{"formula": "Mg4MnSe4Te", "sg": "I-4", "xc": "DFT-r2SCAN", "bulk modulus [GPa]": 48}
{"formula": "BiNSe2F6", "sg": "Cmmm", "xc": "r²SCAN+D3(BJ)", "remark": "doubtful: two programs disagree under rev-vdW-DF2", "computed smallest direct gap [eV]": 0.875}
{"formula": "Sc2GeO5", "sg": "C2/c", "case": "+2% [010] uniaxial strain", "xc": "SG4", "volume [Å³ per atom]": 12.7, "experiment": "unstrained Sc2GeO5 (C2/c): volume 12.69 Å³/atom (diffraction)"}
{"formula": "CoGe2", "sg": "P42/mnm", "xc": "r²SCAN+SOC", "density of states within about 0.2 eV of the Fermi level [states/eV per atom]": 0.440}